DFT results

When monoclinic Pb₆SSe₅ [C2/m, #12] is calculated with DFT (r2SCAN) (remark: doubtful), the mh* (harmonic average over directions) is 0.138 m₀.

When Ba4O3 [P-43m] (+2.4% biaxial strain in the (111) plane) is calculated with DFT (PBEsol), the elastic strain energy is 5.516 meV atom⁻¹ and the average in-plane normal stress (+ tensile, − compressive) is 1.172 GPa.

When M'-LuTaO₄ (+2.4% (100) biaxial strain) is calculated with DFT (r2SCAN), the a is 4.983 Å, the b lattice parameter is 5.557 Å, the length of lattice vector c is 5.359 Å, the crystallographic density Dx is 9.442 g/cm^3, the mean distance to the closest neighbouring atom is 1.975 Å and the minimum first-shell distance around Ta is 1.876 Å. Experimentally, LuTaO4 (M'-type fergusonite, P2/a, P2/c) has a = 5.237, b = 5.424, c = 5.058 Å (ceramic, P2/a setting, powder XRD, on the paper's own axes). Experimentally, unstrained LuTaO4 (phase not stated) has a density of 9.75 g/cm³.

We ran DFT (PBEsol) on La2AsSe [Pmmn] and found that its volume per atom is 27.9 Å³/atom.

We ran hybrid DFT (HSE06) on cubic KLaSi₂O₆ [Fm-3m, #225] and found that its volume per atom is 9.7 Å³/atom.

When rhombohedral Ga₂Al₃P₂Sb₃ [R3m, #160] is calculated with DFT-LDA (remark: doubtful: the gap is so narrow that the bands may be inverted), the mh* (harmonic average over directions) is 0.141 m₀.

When orthorhombic PtSi [Cmcm, #63] is calculated with LAK (remark: doubtful: it includes the strain energy of another functional's geometry), the formation energy from the elements is -0.58 eV/atom. Measurements on PtSi (Pnma) find a formation enthalpy of -120 kJ/mol (298.15 K).

We ran DFT-LDA on orthorhombic Ga₂SeTe₂ [Imm2, #44] (+2% (001) biaxial strain) and found that its elastic strain energy is 4.387 meV atom⁻¹ and its average in-plane normal stress (+ tensile, − compressive) is 1.306 GPa.

When tetragonal In₂GaPSb₂ [P-4m2, #115] (same cell size and shape as In₂GaAsSb₂) is calculated with PET-OMat-S (machine-learned potential), the softest optical mode frequency at q = 0 (negative if unstable) is 33.82 cm^-1.

We ran hybrid DFT (HSE06) on hexagonal SnAs [P6₃/mmc, #194] (remark: doubtful) and found that its mean Fermi speed is 12.58 10⁵ m/s.

When hexagonal CaCd₅ [P6/mmm, #191] (same cell size and shape as CaAu₅) is calculated with DFT (PBEsol), the ρ × λ parallel to the c axis is 12.53 10⁻¹⁶ Ω m².

When tetragonal Ba₂SrCa₇Zn₂ [I4mm, #107] (same cell size and shape as Ba₂SrCa₇Mg₂) is calculated with rev-vdW-DF2, the density of states within about 0.4 eV of the Fermi energy is 1.239 states/eV per atom.